Be8HfNb3 (Fmmm) / PET-MAD-S 1.6 (machine-learned potential) (remark: without LO-TO splitting) / highest zone-center phonon frequency: 686 cm⁻¹
C34H28N4 (C2/m, no. 12), pressurized to 3 GPa / DFT-LDA / volume: 8 Å³ per atom [experiment: C34H28N4 (C2/m) at ambient pressure: volume = 10.25 Å³/atom (296 K, diffraction)]
Nb2Ta2GeP7 (P1, no. 1) / LDA+SOC / density of states within about 0.4 eV of the Fermi level: 0.335 states/eV per atom
tetragonal perovskite SnSrO3, pressurized to 1.5 GPa / DFT-LDA / computed band gap: 2.0 eV [experiment: SnSrO3 (Pnma) at ambient pressure: band gap = 3.93 eV]